Computed values

According to optB88-vdW, B2 RuGa (Pm3̄m) has a m_spin(Ru) of 0.00 μ_B.

According to MACE-MPA-0 (a learned potential that was trained on PBE), at its own relaxed structure and not DFT's, low-temperature germanium disulphide (Fdd2) has a cell volume per atom of 28.6 Å³/atom. Experiment gives it a volume of 24.82 Å³/atom (diffraction).

At the r2SCAN0 level, monoclinic Bi₃O₄Cl (C2/c) shows a lattice parameter a of 19.408 angstrom, a unit-cell parameter b of 5.646 angstrom, a cell length c of 5.707 angstrom and an angle between the a and c axes of 104.81 degrees.

At the vdW-DF-cx level, cubic Mn₃Al₂Si₃O₁₂ (Ia3̄d) (remark: in its own antiferromagnetic order) shows a magnetization M of 0.00 Bohr magnetons per atom.

At the BEEF-vdW level, alpha-elemental tin (Fd3̄m) (remark: the same as without the splitting, since it has no polar mode) shows a highest Γ-point phonon frequency including LO-TO splitting of 168 cm^-1. In the lab, Sn (Fd-3m) shows a zone-centre LO phonon of 197 cm⁻¹ (α-Sn, diamond structure, degenerate with TO).

At the vdW-DF3-opt2 level, orthorhombic perovskite sodium trifluoromanganate shows an elastic stiffness coefficient c33 of 92.2 GPa, an elastic stiffness coefficient c44 of 20.7 GPa and an elastic stiffness coefficient c66 of 26.3 GPa.

At the HSEsol level, trigonal ZrSeS (P3m1) shows a cell volume per atom of 24.2 Å³/atom.

At the r²SCAN level, cubic strontium difluoride (Fm3̄m) shows a static dielectric constant of 6.6. When it is measured, the static permittivity is 6.6.

At the r2SCAN0 level, orthorhombic cadmium monoantimonide (CdSb) (Pbca) shows a shear modulus (isotropic average) of 25.4 GPa, an orientation-averaged Young's modulus of 65.2 GPa, a polycrystalline Poisson's ratio ν of 0.283, an elastic stiffness coefficient c11 of 79.2 GPa, an elastic stiffness coefficient c12 of 36.4 GPa and an elastic stiffness coefficient c13 of 30.2 GPa.

According to r²SCAN, Pd2Al (Pnma) has a lattice parameter a of 5.422 angstrom, a unit-cell parameter b of 4.068 angstrom and a cell length c of 7.800 angstrom.

At the r2SCAN0 level, FeB-type titanium monoboride shows a cell volume per atom of 10.4 Å³/atom. As measured, it has a volume of 10.67 Å³/atom (diffraction).

At the rVV10 level, 1T-NiTe2 (P-3m1) shows a magnetization M of 0.00 Bohr magnetons per atom.

At the HSE06+D3 level, B20 RuGe (P213) shows a lattice parameter a of 4.766 angstrom. Measurements on it find a = 4.846 Å (FeSi type, x-ray diffraction).

According to PBE0, cubic Cu₁₂Sb₄S₁₃ (I4̄3m) has a computed electronic band gap of 0.00 eV.

According to AM05, zincblende manganous sulfide has a νTO(Γ) of 303 cm^-1.

According to r2SCANh, olivine lithium magnesium orthophosphate has a formation energy per atom of -2.80 eV atom⁻¹.

According to HSE06+D3, Na2O2 (P-62m) has a cell volume per atom of 11.6 Å³/atom. When it is measured, the volume is 12.48 Å³/atom (diffraction).

According to vdW-DF3-opt2, CsCl-type ruthenium monoaluminide has a lattice parameter a of 2.988 angstrom. In experiments on it, a = 2.992 Å (diffraction).

According to vdW-DF3-opt2, austenitic Ni₂MnGa has a m_spin(Ni) of 0.36 μ_B and a m_spin(Mn) of 3.25 μ_B. Measurements on Ni2MnGa (Fm-3m) find an ordered moment of 0.24 μB (L2_1, for Ni, extrapolated to 0 K, polarised neutron scattering) and an ordered moment of 3.86 μB (L2_1, for Mn).

According to RPBE, tetragonal dimercury difluoride (HgF) (I4/mmm) has a cell volume per atom of 25.5 Å³/atom. As measured, HgF (I4/mmm) has a volume of 18.25 Å³/atom (diffraction).

According to PBE+D3, spinel ZnSc₂S₄ has a formation energy per atom of -1.67 eV atom⁻¹.

At the rev-vdW-DF2 level, tetragonal FeTe (P4/nmm) shows a cell volume per atom of 21.2 Å³/atom. Experiment gives FeTe (P63/mmc) a volume of 17.67 Å³/atom (diffraction).

At the LDA level, SrZrO3 (Pnma) shows a formation energy per atom of -3.66 eV atom⁻¹. Experimentally, it has a formation enthalpy of -1768 kJ/mol (orthorhombic perovskite, powder, 298.15 K, emf third-law analysis combined with binary oxide data).

At the rVV10 level, Ti5Ge3 (P63/mcm) shows a magnetization M of 0.00 Bohr magnetons per atom.

At the OFR2 level, θ-triiron carbide shows a m_spin(Fe) of 2.01 μ_B.

According to optB86b-vdW, tetragonal EuIrGe₃ (I4mm) has a cell volume per atom of 19.7 Å³/atom.

According to vdW-DF3-opt2, AlB2-type scandium diboride has a cell volume per atom of 9.9 Å³/atom. Experimentally, it has a volume of 10.08 Å³/atom (diffraction).

At the r2SCAN+rVV10, corrected for spin-orbit coupling level, orthorhombic BaHgSe₂ (Pmc2₁) shows a formation energy per atom of -1.37 eV atom⁻¹.

At the vdW-DF3-opt2 level, YGG (YGG) shows a lattice parameter a of 12.329 angstrom. When it is measured, a = 12.277 Å (cubic).

According to revTPSS, WOCl4 (I4) (remark: it relaxed far from the starting structure) has a formation energy per atom of -1.17 eV atom⁻¹. As measured, it has a formation enthalpy of -671.11 kJ/mol (single crystal, 298.15 K, solution calorimetry).

At the rVV10 level, brucite MDH shows a formation energy per atom of -1.86 eV atom⁻¹. When it is measured, the formation enthalpy is -924.8 kJ/mol, or -1.917 eV/atom (298.15 K, assessed experimental reference value).

At the optB86b-vdW level, C15 CaAl₂ shows a formation energy per atom of -0.38 eV atom⁻¹. Experimentally, it has a formation enthalpy of -100 kJ/mol.